Computed values

Be3MoN4 (P-43m) / HSE06 hybrid DFT / formation energy -0.77 eV per atom
TaCaN2 (R-3m, No. 166) / r2SCAN meta-GGA / formation energy -1.43 eV per atom [expt.: formation enthalpy = -643.7 kJ/mol (powder, high-temperature oxide melt drop solution calorimetry)]
SnInI3 (Pnma, No. 62) / r2SCAN+rVV10 / formation energy -0.50 eV per atom
WO2(SeO3) (P21/m) / r2SCAN+D4 / formation energy -1.61 eV per atom